formula	symmetry	case	theory	remark	result	measured
ZrGe2SiO8	C2	-3% biaxial strain in the (001) plane	GGA-PBEsol	-	a 7.183 Å; length of lattice vector b 7.127 Å; c-axis length 7.453 Å; ρ_calc 3.417 g/cm3; average nearest-neighbor distance 1.715 Å; shortest Ge–neighbor distance in the first coordination shell 1.737 Å	-
Pr3InO	Pm-3m	-	r²SCAN+rVV10	-	atomic volume 24.9 Å³ per atom	volume 24.73 Å³/atom (120 K, diffraction)
BiSbI6	-	sheet, -0.8% biaxial strain in its plane	HSE	-	calculated bandgap 2.94 eV	-
MnP-type PdSi	No. 62	+3% biaxial strain parallel to (010)	PET-OMat-S (machine-learned potential)	-	atomic volume 15.1 Å³ per atom	unstrained PdSi (Pnma): volume 14.51 Å³/atom (diffraction)
ordered Ge₀.₅Si₀.₅O₂	No. 18	under 8 GPa	PET-OMAD-S (machine-learned potential)	-	atomic volume 8.2 Å³ per atom	-
VNbCSi	R3m	on the lattice of TiNbCSi	LAK	-	average DOS within approximately ±0.2 eV of the Fermi level 0.898 states/eV per atom; ⟨v_F⟩ 3.536 10⁵ m/s	-
TiSn₃S₄Te₄	No. 12	under +3.6% shear between [100] and [010]	r²SCAN	-	average nearest-neighbor distance 2.644 Å; shortest S–neighbor distance in the first coordination shell 2.436 Å; maximum distance from S to its first-shell neighbors 2.667 Å	-
K₂CuFeCl₆	No. 123	-	AM05	-	total magnetic moment per atom 0.42 μB/atom	-
BaGa₂As₂	No. 14	+2.4% biaxial strain parallel to (001)	GGA-PBE	-	atomic volume 27.5 Å³ per atom	unstrained BaGa2As2 (P21/c): volume 25.62 Å³/atom (200 K, diffraction)
YTaO4	P-4m2	-	GW (G₀W₀@PBE)	-	calculated direct gap E_g,dir 4.127 eV	YTaO4 (C2/c): optical gap 5.0 eV (single crystal, absorption edge from Tauc plots of polarized transmittance)
In₄PAs₂Sb	No. 38	-	PET-OMat-S (machine-learned potential)	-	formation enthalpy -0.17 eV atom⁻¹	-
Cs₂PbSnI₆	No. 83	under 2 GPa	HSE06@PBE	-	calculated bandgap 0.58 eV	CsPb0.5Sn0.5I3 (alloy, Pnma): band gap 1.34 eV (film, optical absorption)
In₂Ga₂Se₃Te	No. 156	-	DFT-LDA	doubtful: it includes the strain energy of another functional's geometry	formation enthalpy -0.40 eV atom⁻¹	-
PbHgSSe	No. 160	-	HSE	-	calculated bandgap 1.00 eV	-
EuPbTe2	R-3m	-	GGA-PBE	-	a 4.647 Å; c-axis length 22.86 Å; ρ_calc 7.159 g/cm3; average nearest-neighbor distance 3.285 Å; shortest Pb–neighbor distance in the first coordination shell 3.302 Å; maximum distance from Pb to its first-shell neighbors 3.302 Å	-
ordered Mg₀.₂₅Zn₀.₇₅O	No. 8	+2% [001] uniaxial strain	SevenNet-0 (machine-learned potential)	-	atomic volume 12.4 Å³ per atom	-
Mn2SSe	R-3m	spins alternating (10-10) planes	r²SCAN	-	total magnetic moment per atom 0.00 μB/atom	-
Co	Fm-3m	-	vdW-DF-cx	-	elastic stiffness constant C12 196.9 GPa; elastic stiffness constant C44 169.3 GPa; maximum site-projected spin moment 1.601 μ_B	C12 160 GPa (298 K), C44 92 GPa (298 K); Co (cubic close-packed (fcc), nanocrystalline, Fm-3m): ordered moment 1.8 μB (film, 21.6 nm, for Co, 300 K, SQUID magnetometry)
α-MnSe	Fm-3m	-	PET-OMat-S (machine-learned potential)	not the ground state	atomic volume 19.9 Å³ per atom	volume 20.66 Å³/atom (diffraction)
α-LiAlO₂	-	-	r²SCAN	-	calculated bandgap 7.47 eV	-
InGaNSb	No. 156	-0.5% biaxial strain parallel to (0001)	DFT-LDA	-	average DOS within approximately ±0.2 eV of the Fermi level 0.220 states/eV per atom	-
ordered Si₀.₅Ge₀.₅	No. 156	-	HSE	-	calculated direct gap E_g,dir 1.405 eV	-
WMoS3Se	-	sheet	r²SCAN	doubtful	conduction band minimum below the vacuum level 4.31 eV	-
Cd₆TeS₂Se₃	No. 8	-	GGA-PBE	-	Cd-site bond distance averaged over the first neighbor shell 2.866 Å	-